| Formula | Space group | System | Method | Remark | Result | experiment |
|---|---|---|---|---|---|---|
| HfWRuC | P-6m2 | - | DFT-PBEsol | - | elastic modulus C33 510.2 GPa; elastic modulus C44 94.10 GPa; VRH Poisson's ratio 0.304; polycrystalline longitudinal sound velocity 5.398 km s⁻¹; polycrystalline shear wave velocity 2.863 km s⁻¹; θ_D from elastic constants 399.5 K | - |
| Na4Br3F | Pm-3m | - | DFT-PBEsol | - | B_0 24 GPa | - |
| V | Im-3m | (001)-plane biaxial strain: +0.5% | DFT-PBEsol | doubtful | intrinsic resistivity at 300 K 24.2 micro-ohm cm | unstrained V (Im-3m): resistivity = 20.2 μΩ cm (300 K) |
| B2 NiAl | Pm-3m | at 5 GPa | DFT-PBE | - | D(E) averaged from about 0.2 eV below to about 0.2 eV above E_F 0.419 states/eV per atom; mean Fermi velocity ⟨v_F⟩ 7.267 10⁵ m/s | - |
| Sr2SeO | P4/mmm | - | WC | doubtful: the cell and its end members may not have kept one structure | mixing energy relative to SrO and SrSe in the Fm-3m structure 358.6 meV atom⁻¹ | - |
| Mo | - | - | DFT-PBEsol | - | D(E) averaged from about 0.2 eV below to about 0.2 eV above E_F 0.615 states/eV per atom; mean Fermi velocity ⟨v_F⟩ 8.062 10⁵ m/s; Hill shear modulus 126.5 GPa; modulus of elasticity (Hill average) 330.2 GPa; elastic modulus C11 497.2 GPa; elastic modulus C12 173.8 GPa | shear modulus = 125.1 GPa (ultrasonic interferometry), Young's modulus = 330 GPa (bcc), C11 = 440.8 GPa (single crystal, 298 K, adiabatic), C12 = 176 GPa (bcc, single crystal, 298 K) |
| Cu3Au-type Pt3In | - | - | DFT-PBE | - | elastic modulus C44 80.84 GPa; VRH Poisson's ratio 0.355; polycrystalline longitudinal sound velocity 3.986 km s⁻¹; polycrystalline shear wave velocity 1.892 km s⁻¹; θ_D from elastic constants 248.6 K | Debye temperature = 272 K (Cu3Au type, calorimetric, extrapolated to 0 K) |
| Pd | - | (001)-plane biaxial strain: -3% | DFT-PBE | - | V/N 15.1 Å^3/atom | unstrained Pd (Fm-3m): volume = 14.75 Å³/atom (diffraction) |
| body-centered cubic Ba | - | under 4.5 GPa pressure | DFT-PBEsol | - | V/N 41.8 Å^3/atom | Ba (Im-3m) at ambient pressure: volume = 63.44 Å³/atom (300 K, diffraction) |
| fluorite CaF2 | - | with the lattice vectors of CdF2 | DFT-HSE06 | - | calculated electronic band gap 9.66 eV | unstrained CaF2 (Fm-3m): band gap = 12.6 eV |
| zinc-blende CdS | F-43m | - | DFT-r2SCAN | - | V/N 25.5 Å^3/atom | volume = 24.81 Å³/atom (diffraction) |
| Au | - | - | DFT-r2SCAN | - | D(E) averaged from about 0.2 eV below to about 0.2 eV above E_F 0.270 states/eV per atom; mean Fermi velocity ⟨v_F⟩ 14.26 10⁵ m/s; Hill shear modulus 18.38 GPa; modulus of elasticity (Hill average) 53.02 GPa; elastic modulus C11 168.8 GPa; elastic modulus C12 147.1 GPa | shear modulus = 27 GPa, Young's modulus = 78 GPa (293 K), C11 = 186 GPa (fcc, single crystal, 298 K), C12 = 157 GPa (single crystal, 298 K, adiabatic) |
| ZnSe | - | - | PBEsol+D3(BJ) | - | V/N 22.3 Å^3/atom | volume = 22.55 Å³/atom (diffraction) |
| TiAgCuW | P4mm | - | MACE-MPA-0 (machine-learned potential) | - | softest optical mode frequency at q = 0 (negative if unstable) 64.04 cm⁻¹ | - |
| RuIrCuPt | P4mm | - | PET-OMat-S (machine-learned potential) | - | B_0 232 GPa | - |
| SbPS4 | I-4 | - | PET-MAD-S 1.6 (machine-learned potential) | - | heat of formation -0.17 eV per atom | - |
| rock-salt SrO | Fm-3m | +0.5% biaxial strain in the (111) plane | rigid-ion Morse (force field) | - | V/N 17.1 Å^3/atom | unstrained SrO (Fm-3m): volume = 17.18 Å³/atom (diffraction) |
| D022 TiAl3 | - | ε_[001] = -0.8%, uniaxial | DFT-r2SCAN | - | resistivity–mean free path product in the basal plane 13.91 10⁻¹⁶ Ω m²; ρ × λ parallel to the c axis 14.97 10⁻¹⁶ Ω m²; E(ε) − E(0) 0.726 meV atom⁻¹; uniaxial normal stress (compression negative) -1.843 GPa | - |
| Cd2HgSeTe2 | I-4m2 | - | B3LYP | - | calculated minimum direct band gap 1.040 eV | - |
| SiGe | P-6m2 | - | DFT-PBE | - | calculated minimum direct band gap 0.415 eV | - |
| cristobalite-type BAsO4 | - | - | DFT-r2SCAN | - | length of lattice vector a 4.496 Å; length of lattice vector c 6.824 Å; density 3.606 g/cm³; mean nearest-neighbor separation 1.508 Å; shortest B–X distance (X in the first shell) 1.471 Å; first-shell B bond distance (max.) 1.471 Å | a = 4.459, c = 6.796 Å (tetragonal), density = 3.64 g/cm³ |
| ScAu4 | I4/m | - | DFT-PBEsol | - | D(E) averaged from about 0.2 eV below to about 0.2 eV above E_F 0.275 states/eV per atom; Hill shear modulus 50.50 GPa; modulus of elasticity (Hill average) 136.8 GPa; elastic modulus C11 202.8 GPa; elastic modulus C12 130.8 GPa; elastic modulus C13 136.1 GPa | - |
| HfPtSi | F-43m | - | SevenNet-l3i5 (machine-learned potential) | - | softest optical mode frequency at q = 0 (negative if unstable) 174.0 cm⁻¹ | - |
| NbRu2Al | Fm-3m | - | DFT-PBEsol | - | B_0 250 GPa | - |
| Ag2S | Pn-3m | - | DFT-PBE | - | calculated electronic band gap 1.72 eV | Ag2S (monoclinic phase I (distorted anti-PbCl2 type), P21/c): band gap = 0.9 eV (synchrotron IR transmission) |
| TiCoCu2 | P4mm | - | DFT-r2SCAN | - | mean Fermi velocity ⟨v_F⟩ 2.798 10⁵ m/s; direction-averaged Drude plasma frequency 3.556 eV; in-plane Drude plasma frequency 4.143 eV; Drude plasma frequency for light polarized along c 1.897 eV; ρ_0λ averaged over transport directions 15.25 10⁻¹⁶ Ω m²; resistivity–mean free path product in the basal plane 11.26 10⁻¹⁶ Ω m² | - |
| RuTi2C2N | P-3m1 | - | DFT-PBEsol | - | B_0 300 GPa | - |
| antifluorite Na2Se | - | - | DFT (LDA) | - | V/N 24.5 Å^3/atom | volume = 26.31 Å³/atom (diffraction) |
| CaZn2Sb2 | P-3m1 | (0001)-plane biaxial strain: -0.5% | DFT (LDA) | - | D(E) averaged from about 0.2 eV below to about 0.2 eV above E_F 0.028 states/eV per atom; E(ε) − E(0) 0.369 meV atom⁻¹; half-trace of the in-plane stress tensor (compression negative) -0.551 GPa | - |
| gray antimony (Sb) | - | (10-10)-plane biaxial strain: +2% | DFT-PBEsol | doubtful | D(E) averaged from about 0.2 eV below to about 0.2 eV above E_F 0.089 states/eV per atom; direction-averaged Drude plasma frequency 2.616 eV; ρ_0λ averaged over transport directions 65.37 10⁻¹⁶ Ω m² | - |
| InB3N4 | P-43m | - | PBEsol+D3 | doubtful: it includes the strain energy of another functional's geometry | heat of formation -0.63 eV per atom | - |
| monoclinic ZrO2 | P2_1/c | - | DFT-PBEsol | - | conduction-band effective mass 1.40 m_e | - |